First-principles data

[rVV10] C6H8Cl2N2Pd in P2/c, +1% biaxial strain in the (010) plane: V/N = 11.5 Å3/atom [expt.: unstrained C6H8Cl2N2Pd (P2/c): volume = 11.60 Å³/atom (296 K, diffraction)]